Simulation summary

Ga2AlP3 (Imm2), (100) surface, 7.7 Å film by SCAN → ionization potential (IP) 5.8 eV
SiGe5C6 (P31m), (10-10) surface, 14.3 Å film by HSE → ionization potential (IP) 4.8 eV
CaPbF4 (P21/m), (010) surface, 7.5 Å film by GGA-PBEsol → ionization potential (IP) 6.7 eV
thenardite (sodium sulfate) (Fddd), (001) surface, 9.4 Å thin film by HSE06@PBE → ionization potential (IP) 8.3 eV
LiLa2TaO6 (P21/c), (010) surface, 11.5 Å film by vdW-DF-cx → ionization potential (IP) 5.5 eV
HfSSe (P3m1), sheet, 1 layer by PW91 → ionization potential (IP) 5.9 eV
GeO3Ti, Sb(Ge) in a sheet, 25% Sb doping by GGA-PBEsol (remark: doubtful) → ionization potential (IP) 3.4 eV
monoclinic ordered Ge0.5Si0.5O2(010) surface (P21/c), 6.5 Å thin film by LDA → ionization potential (IP) 8.7 eV
AlN (F-43m), (110) surface, 14.0 Å film by GGA-PBE → ionization potential (IP) 5.6 eV; vs experiment: AlN (P63mc): ionisation energy = 9.5 eV (air-exposed epitaxial film, unchanged after sputter and anneal, synchrotron ARUPS)
monoclinic HgTe6Zn5(010) surface (Cm), 13.0 Å thin film by GGA-PBEsol → ionization potential (IP) 5.1 eV
TiO2-II (Pbcn), (001) surface, 7.3 Å film by GGA-PBEsol → ionization potential (IP) 6.7 eV; vs experiment: TiO2 (P42/mnm): ionisation energy = 7.57 eV (single crystal, (001) face, UPS work function plus XPS valence-band edge)
tetragonal Lu2N4O3Si3(100) surface (P-421m), 3.8 Å thin film by r²SCAN → ionization potential (IP) 5.4 eV
CdZn2Se3 (P3m1), (11-20) surface, 8.3 Å film by PBE+D3(BJ) → ionization potential (IP) 5.8 eV
rhombohedral ordered Si0.5Sn0.5(0001) surface (R-3m), d_slab = 20.6 Å, hydrogen termination by HSE06@PBE → ionization potential (IP) 4.8 eV
chalcopyrite beryllium silicon nitride(110) surface, 8.6 Å thin film by HSE → ionization potential (IP) 7.1 eV
tetragonal ordered Sc0.5In0.5N(110) surface (P4/mmm), 9.1 Å thin film by GGA-PBE → ionization potential (IP) 3.8 eV
MoS2Te2W, isolated sheet by r²SCAN (remark: doubtful) → ionization potential (IP) 5.9 eV
monoclinic AsGaInP(010) surface (Cm), 8.2 Å thin film by PBE+D3 → ionization potential (IP) 5.3 eV
BaBi2CaF2S4, isolated sheet by GGA-PBE → ionization potential (IP) 5.3 eV
AlB2N3 (Imm2), (100) surface, 5.5 Å film by LDA → ionization potential (IP) 6.0 eV
ScAlN2, (11-20) film, about 8 Å thick ({110} on the underlying cubic axes), with B for the outermost Al by GGA-PBEsol → ionization potential (IP) 3.7 eV
hafnium diselenide (HfSe2), isolated sheet by GGA-PBEsol → ionization potential (IP) 6.4 eV
indium monosulfide (InS), isolated sheet by HSE06@PBE → ionization potential (IP) 6.8 eV
rhombohedral ordered Ga0.5Al0.5N(11-20) surface (R3m), 9.4 Å thin film by r²SCAN → ionization potential (IP) 5.8 eV